Calculated properties

[DFT (LDA)] HfTaN₂ (112̄0) (space group P6̄m2), 4.5 Å thin film: density of electronic states g(E) within roughly 0.2 eV on either side of the Fermi level = 0.706 states/eV per atom
[r2SCAN+D3(BJ)] ordered Sc₀.₇₅Al₀.₂₅N (010) (space group C2/m), 6.2 Å thin film: valence band maximum below the vacuum level = 3.59 eV
[PET-OMAD-S (machine-learned potential)] ordered Si₀.₅Ge₀.₂₅Sn₀.₂₅ (112̄0) (space group R3m), slab thickness 4.1 Å, H-passivated: γ (relative to bulk and molecular H₂) = 0.187 J/m²
[DFT-PBE] Ti₃W₃Al₂C₄ (space group P3̄m1): density of electronic states g(E) within roughly 0.4 eV on either side of the Fermi level = 0.411 states/eV per atom
[DFT (LDA)] Pd₂Si (space group I4/mmm), neutral Si self-interstitial (Siᵢ), (001)-oriented, in-plane biaxial strain of +1.5%, supercell size 24 atoms: density of electronic states g(E) within roughly 0.4 eV on either side of the Fermi level = 0.469 states/eV per atom
[DFT-PBE] ordered Mo₀.₂₅W₀.₇₅S₂, atomically thin sheet: calculated energy gap = 1.88 eV
[PET-MAD-S 1.6 (machine-learned potential)] HfTi₂TaSi₈ (space group Pm), Pb replacing Ti (PbTi) (site 2 of 2), substitution level 1/4: ΔE_sub = 6.05 eV
[DFT (LDA)] Ag₅Pb₂O₆ (space group P3̄1m), neutral vacancy on the Pb sublattice (VPb), 26 atoms per supercell, pure elements as reference (remark: doubtful: it includes the strain energy of another functional's geometry): formation energy E_f = 6.00 eV
[DFT-PBEsol] PdAuIn4Sb4 (space group C222), (010) surface, 11.8 Å film (remark: doubtful): density of electronic states g(E) within roughly 0.2 eV on either side of the Fermi level = 0.440 states/eV per atom
[rev-vdW-DF2] SnSb₂S₂Te₂ (space group R3m), As replacing Te (AsTe) (3-fold site), substitution level 1/8: ΔE_sub = 0.14 eV
[DFT-PBE] alpha-NiS (101̄0), 11.9 Å thin film: γ_surf = 0.45 J/m²
[DFT-PBEsol] thortveitite (Sc₂Si₂O₇) (space group C2/m), Mg replacing Sc (MgSc), doped with 16.7% magnesium: lattice parameter a = 6.413 angstrom, b-axis lattice constant = 8.556 angstrom, c-axis length = 4.715 angstrom, average distance from the dopant site to its 6 nearest neighbors = 2.124 angstrom, volume change per atom = 0.048 %
[DFT-PBEsol] Fe₂PtPd (110) (space group Pmmm), 8.7 Å thin film: ⟨dNN⟩ = 2.596 angstrom, geometric slab thickness excluding atomic radii = 6.512 angstrom, shortest interatomic distance = 2.586 angstrom
[DFT-PBE] ordered Cd₀.₅Hg₀.₅Te (space group R3m), neutral Hg on the Te site (HgTe) (next to 1 Cd and 3 Hg), 28-atom supercell: calculated max. energy gap near EF = 0.648 eV, calculated HOMO-LUMO gap = 0.000 eV
[DFT-PBEsol] TaNb₂C₃ (001) (space group I4/mmm), 6.7 Å thin film (remark: doubtful: it includes the strain energy of another functional's geometry): γ_surf = 1.80 J/m²
[DFT-PBE] CuAgO (space group Cmme) (remark: doubtful: the cell and its end members may not have kept one structure): mixing energy relative to Cu₂O and Ag₂O in the Pn3̄m structure = -29.31 meV per atom
[DFT-PBEsol] CaSnTe₂ (space group P4/mmm): bulk modulus B = 44 GPa
[HSE03] LaYAuCuO₄ (space group P6̄m2), Ag replacing Cu (AgCu), substitution level 1/6: calculated max. energy gap near EF = 3.308 eV, calculated HOMO-LUMO gap = 3.308 eV
[DFT-PBE] TiO2-II (space group Pbcn), (010) surface, 11.0 Å film (remark: doubtful: it includes the strain energy of another functional's geometry): γ_surf = 0.80 J/m² [measured: TiO2 (rutile, P42/mnm): mean surface energy 2.2 J/m² (surface enthalpy)]
[PET-MAD-S 1.6 (machine-learned potential)] RhCuAl₄ (space group I422): formation energy per atom = -0.43 eV atom⁻¹
[DFT-PBE] ilmenite CdSnO3 (space group R-3), (11-20) surface, 8.2 Å film: electron affinity = 5.55 eV
[WC] Si2CGe (space group P3m1), (11-20) surface, 6.8 Å film: electron affinity = 4.30 eV
[DFT-PBEsol] Hg (112̄0) (space group P6₃/mmc), 11.4 Å thin film: γ_surf = 0.30 J/m²
[DFT (r2SCAN)] SnSSe, atomically thin sheet: conduction-band effective mass = 0.34 m₀
[DFT-PBEsol] CoNi₆ (space group C2/m): formation energy per atom = 0.00 eV atom⁻¹
[DFT-PBEsol] EuZn₃ (space group Fm3̄m) (remark: doubtful): density of electronic states g(E) within roughly 0.2 eV on either side of the Fermi level = 0.800 states/eV per atom, near-EF spin polarization = 64.28 %
[SevenNet-l3i5 (machine-learned potential)] Ir₄PdPtNi₂Si₈ (space group Cm): shear modulus (VRH average) = 38.05 GPa, Young's modulus (Voigt–Reuss–Hill average) = 105.9 GPa, maximum phonon frequency at Γ (simulation cell) = 387.8 cm^-1, mixing energy relative to Ir₂PtNiSi₄ and Ir₂PdNiSi₄ in the Pm structure = -0.615 meV per atom
[MACE-MPA-0 (machine-learned potential)] Sn₃SeTe₂ (space group P3̄m1): formation energy per atom = -0.35 eV atom⁻¹
[rev-vdW-DF2] MoSeTe (space group P6̄m2), neutral vacancy on the Mo sublattice (VMo) (next to 6 Te), 24 atoms per supercell, pure elements as reference: formation energy E_f = 2.79 eV
[DFT-PBE] W, (110) slab, t ≈ 11 Å, outermost W atoms replaced with Ta: ⟨dNN⟩ = 2.753 angstrom, thickness between the outermost atoms = 9.061 angstrom, distance from a substituted site to the nearest host atom in the film = 2.786 angstrom
[DFT (r2SCAN)] TiTaSi₄ (110) (space group C2/m), 3.4 Å thin film (remark: doubtful: it includes the strain energy of another functional's geometry): γ_surf = 2.06 J/m²
[PBE+D3(BJ)] SnO₂ (space group P3̄m1): calculated smallest direct gap = 1.781 eV [measured: SnO2 (rutile, P42/mnm): band gap 3.8 eV (powder, UV-vis-NIR diffuse reflectance)]